hexagonal C2NbTa (P-6m2) by MACE-MPA-0 (machine-learned potential) -> average volume per atom 13.1 Å³/atom
perovskite BiKO3 by WC -> average volume per atom 15.8 Å³/atom
monoclinic CdMgSe10Zn8 (Pm) by DFT (PBEsol) -> average volume per atom 23.2 Å³/atom
monoclinic GeHfO4 (P2_1/c) by SCAN -> average volume per atom 10.8 Å³/atom [experiment: GeHfO4 (I41/a): volume = 10.34 Å³/atom (diffraction)]
TaAs (P63/mmc) by PET-OMAD-S (machine-learned potential) -> average volume per atom 17.1 Å³/atom
monoclinic FeSTe (P2_1/c) by DFT (PBE) -> average volume per atom 17.3 Å³/atom
AgTe2Se (I4/mmm) by PET-OMAD-S (machine-learned potential) -> average volume per atom 25.0 Å³/atom
tetragonal AlNbRu2 (P4/mmm) by DFT (LDA) -> average volume per atom 14.0 Å³/atom [experiment: AlNbRu2 (Fm-3m): volume = 14.43 Å³/atom (diffraction)]
monoclinic AsMg6Sb3 (Cm) by DFT (PBE) -> average volume per atom 25.4 Å³/atom
hexagonal BN (P-6m2) by rVV10 -> average volume per atom 9.0 Å³/atom [experiment: BN (F-43m): volume = 5.91 Å³/atom (diffraction)]
2H-I2Pb by PBE+D3(BJ) -> average volume per atom 41.8 Å³/atom [experiment: volume = 41.79 Å³/atom (diffraction)]
tetragonal HfTe8W (P422) by RPBE -> average volume per atom 32.7 Å³/atom
trigonal C2GeSi2Sn (P3m1) by SevenNet-0 (machine-learned potential) -> average volume per atom 15.7 Å³/atom
cubic Cd3Se4Zn (P-43m) by SevenNet-0 (machine-learned potential) -> average volume per atom 28.3 Å³/atom
orthorhombic BaCeO6SnSr (Pmmm) by DFT (r2SCAN) -> average volume per atom 15.5 Å³/atom
hexagonal CW (P6_3mc) by PET-OMAD-S (machine-learned potential) -> average volume per atom 12.5 Å³/atom [experiment: CW (P-6m2): volume = 10.32 Å³/atom (diffraction)]
monoclinic AsNb3P3Ta (Cm) by PET-MAD-S 1.6 (machine-learned potential) -> average volume per atom 16.3 Å³/atom
rock-salt TiN (Fm-3m) by DFT (PBEsol) -> average volume per atom 9.3 Å³/atom [experiment: volume = 9.51 Å³/atom (diffraction)]
monoclinic Ba2Co3O6Sr (C2) by DFT (LDA) -> average volume per atom 14.7 Å³/atom
cubic Ba2O6SnTi (Fm-3m) by DFT (PBEsol) -> average volume per atom 13.3 Å³/atom
rhombohedral Bi2GeTe4 (R3m) by rev-vdW-DF2 -> average volume per atom 32.6 Å³/atom [experiment: Bi2GeTe4 (R-3m): volume = 29.61 Å³/atom (diffraction)]
trigonal As2In6P3Sb (P3m1) by DFT (PBE) -> average volume per atom 29.1 Å³/atom
TaW2C3 (Pm) by DFT (r2SCAN) -> average volume per atom 10.8 Å³/atom
monoclinic CGe4Si2Sn3 (Cm) by GFN1-xTB (tight binding) -> average volume per atom 22.1 Å³/atom
Ga2NAs (C2/m) by PET-MAD-S 1.6 (machine-learned potential) -> average volume per atom 16.8 Å³/atom
tetragonal Al5As3P2 (I-4m2) by DFT (r2SCAN) -> average volume per atom 21.9 Å³/atom
triclinic CdO12Se4Zn3 (P-1) by DFT (LDA) -> average volume per atom 11.2 Å³/atom
monoclinic Ge2STe (P2_1/m) by r2SCAN+rVV10 -> average volume per atom 24.6 Å³/atom
monoclinic Hf2S3Se3Zr (Cm) by PET-OMAD-S+D3(BJ) (machine-learned potential) -> average volume per atom 21.5 Å³/atom
monoclinic AlBGaInSb4 (Cm) by DFT (r2SCAN) -> average volume per atom 27.6 Å³/atom
tetragonal O6Pb2SnTi (I4mm) by vdW-DF -> average volume per atom 15.6 Å³/atom
Y4MgZnS8 (F-43m) by DFT (PBEsol) -> average volume per atom 23.5 Å³/atom